Formula	Symmetry	System	experimental value	Theory	Remark	Result
NiAl (nickel monoaluminide)	P$\bar{6}$m2	-	NiAl (B2, Pm-3m): density = 5.9 g/cm³ (approximate)	PBEsol	-	mass per unit volume 5.843 g/cm3; ⟨d$_{NN}$⟩ 2.463 Å; lattice constant a 2.723 Å; unit-cell edge length c 3.792 Å; ⟨d$_{NN}$⟩ (Ni site, 12-fold coordination) 2.593 Å
B1 strontium selenide	-	-	zone-centre TO phonon = 141 cm⁻¹	PBE	without LO-TO splitting	highest optical phonon frequency at Γ 131 cm^-1
anatase-type SnO2	I41/amd	-	SnO2 (P42/mnm): volume = 11.91 Å³/atom (diffraction)	vdW-DF-cx	-	mean atomic volume 14.2 Å3/atom
AlBN$_2$	P$\bar{4}$m2	-	-	HSE06@PBE	-	calculated min. direct gap 4.445 eV
BaGe$_2$ (barium digermanide)	P$\bar{3}$m1	-	-	PET-OMAD-S (machine-learned potential)	-	E$_f$ -0.55 eV per atom
ordered Sc$_{0.5}$Al$_{0.5}$N	P$\bar{4}$m2	-	-	HSE06	-	calculated energy band gap 3.34 eV
hcp magnesium	-	-	volume = 23.79 Å³/atom (diffraction)	PBEsol	-	mean atomic volume 22.5 Å3/atom
bromellite (beryllium oxide)	-	-1.5% biaxial strain in the (0001) plane, other dimensions held	-	PBE	-	strain-induced change in total energy 6.155 meV atom⁻¹; mean in-plane stress σ$_∥$ (positive = tensile) -8.766 GPa